DFT results

r2SCAN meta-GGA predicts that CoFeMn2Ni8 (Fmmm) (remark: not the ground state) has an atomic volume of 11.2 Å3/atom.

DFT (PBEsol) predicts that anti-NiAs-type niobium(III) nitride has an electronic density of states near the Fermi level (within about 0.4 eV) of 0.218 states/eV per atom, an unscreened plasma energy averaged over polarisation directions of 3.477 eV, an in-plane Drude plasma frequency of 3.239 eV, a ħω_p,c of 3.909 eV, a ρ_0λ averaged over transport directions of 20.70 10⁻¹⁶ Ω m² and a (ρλ)_ab of 24.17 10⁻¹⁶ Ω m². Experimentally, NbN (Fm-3m) has a plasma energy of 8.89 eV (film, Drude-Lorentz fit to a published dielectric function) and a plasma energy of 9.15 eV (film, Drude-Lorentz fit to a published dielectric function).

r2SCAN meta-GGA gives BiF6HgNa (P3) a reciprocal of the direction-averaged inverse hole effective mass of 1.998 m_0, a Hill-averaged shear modulus G_H of 31.30 GPa, an E_VRH of 83.77 GPa, a second-order elastic constant C11 of 125.3 GPa and a second-order elastic constant C12 of 62.32 GPa.

r2SCAN meta-GGA gives dicopper tin trisulfide (Imm2) (+2% (001) biaxial strain) an electronic density of states near the Fermi level (within about 0.2 eV) of 0.052 states/eV per atom, an E(ε) − E(0) of 3.961 meV atom⁻¹ and a mean in-plane stress σ_∥ (positive = tensile) of 1.569 GPa.

PET-OMat-S (machine-learned potential) gives Cd3HgS4 (Cmmm) an atomic volume of 21.3 Å3/atom.

MS-PBEl gives infinite-layer CaCuO2 (uniaxial strain ∥ [100]: +2%) a calculated bandgap of 0.00 eV. In the lab, unstrained CaCuO2 (P4/mmm) shows a band gap of 1.5 eV.

DFT (PBEsol) predicts that trirutile zinc tantalate (uniaxial strain ∥ [001]: +1.5%) has a lowest zone-centre optic mode frequency (negative when imaginary) of 33.34 1/cm, a one-third of the trace of the high-frequency dielectric tensor of 5.679, an orientationally averaged refractive index in the long-wavelength limit of 2.383 and a linear birefringence (e-ray index minus o-ray index) of 0.087.

mBEEF gives AsLuO6Sr2 (Fm-3m) an atomic volume of 12.8 Å3/atom.

DFT (PBEsol) predicts that Cu4LiNb (F-43m) (at the lattice parameters of NbPdCu4) has an EPC constant λ of 0.380 and a mean free path of electrons at room temperature of 3.507 nm.

PET-OMat-S (machine-learned potential) gives CdHgSeTe (P3m1) a lowest zone-centre optic mode frequency (negative when imaginary) of 21.65 1/cm.

r2SCAN meta-GGA gives B5PAs2Sb2 (Imm2) a ρ of 5.342 g/cm^3, an average nearest-neighbor distance ⟨d_NN⟩ of 2.069 Å, a unit-cell parameter a of 3.472 Å, a b-axis lattice constant of 17.34 Å, a unit-cell parameter c of 4.941 Å and an average of the 4 shortest interatomic distances from the B site of 2.134 Å.

SevenNet-l3i5 (machine-learned potential) gives Mo4NbW (Cmm2) a lowest zone-centre optic mode frequency (negative when imaginary) of 41.81 1/cm.

DFT (PBEsol) gives Ga5InP3Sb3 (P3m1) an E_form of -0.14 eV/atom.

r2SCAN meta-GGA gives Mo4NbSi (Amm2) (uniaxial strain ∥ [001]: -1%) a lowest zone-centre optic mode frequency (negative when imaginary) of 109.9 1/cm.

DFT (PBEsol) predicts that barium yttrium tantalate (C2/m) (at the lattice parameters of Ba2LaTaO6) has a calculated bandgap of 3.39 eV. Experiment gives unstrained Ba2YTaO6 (Fm-3m) a band gap of 4.6 eV (powder, diffuse reflectance).

DFT-LDA predicts that B4Rh2Ta (Immm) (uniaxial strain ∥ [001]: +1.5%) has an electronic density of states near the Fermi level (within about 0.2 eV) of 0.224 states/eV per atom, an E(ε) − E(0) of 2.890 meV atom⁻¹ and a tension-positive uniaxial stress of 6.684 GPa.

r2SCAN+SOC predicts that F6PdPt (R-3) (uniaxial strain ∥ [0001]: +1%) has an electronic density of states near the Fermi level (within about 0.2 eV) of 1.091 states/eV per atom.

OFR2 gives Ti2NbAl3 (Cmmm) an atomic volume of 16.0 Å3/atom.

TPSSh gives HgS6Te2Zn7 (P3m1) (+2% (0001) biaxial strain) a calculated bandgap of 0.91 eV.

DFT (PBEsol) predicts that IrNiRu (I4mm) has a θ_D from elastic constants of 467.7 K.

r2SCAN meta-GGA predicts that Ge2MgSrZn2 (P-3m1) has a unit-cell parameter a of 4.272 Å, a unit-cell parameter c of 7.894 Å, a ρ of 5.164 g/cm^3, an average nearest-neighbor distance ⟨d_NN⟩ of 2.682 Å, a minimum first-shell distance around Zn of 2.491 Å and a maximum first-shell bond length around zinc of 2.491 Å.

DFT (PBEsol) predicts that HfN4TiZr2 (I4/mmm) has an atomic volume of 11.2 Å3/atom.

B3LYP predicts that LaLiSe2 (P-3m1) has a calculated bandgap of 3.05 eV.

MS2 gives AuGaTi (F-43m) an atomic volume of 18.2 Å3/atom.

HSE06 hybrid DFT gives HfN3NbZr (P3m1) (-2.25% (0001) biaxial strain) (remark: without LO-TO splitting) a top zone-centre optical mode of 569 1/cm.

DFT (PBEsol) gives W2RuIr (I4/mmm) (remark: without LO-TO splitting) a top zone-centre optical mode of 209 1/cm.

PET-OMAD-S (machine-learned potential) gives Pd2CuSn4 (R-3m) (at 1 GPa) (remark: without LO-TO splitting) a top zone-centre optical mode of 230 1/cm.

PET-OMat-S (machine-learned potential) gives As2Mg (Pna21) an E_form of -0.28 eV/atom.

HSE06+D3 predicts that FScSe (C2/m) (+1.5% (001) biaxial strain) has a unit-cell parameter a of 9.540 Å, a b-axis lattice constant of 3.794 Å, a unit-cell parameter c of 6.344 Å, a ρ of 4.359 g/cm^3, an average nearest-neighbor distance ⟨d_NN⟩ of 2.333 Å and a minimum first-shell distance around F of 2.182 Å.

rVV10 gives ZnAsS3 (C2/m) (+1% biaxial strain in the (001) plane) an atomic volume of 21.9 Å3/atom.

rVV10 gives Sc2InAlN4 (C2/m) (remark: doubtful: it includes the strain energy of another functional's geometry) an E_form of -1.16 eV/atom.

DFT (PBEsol) gives Sc2InAl2N5 (I4mm) a θ_D from elastic constants of 797.9 K.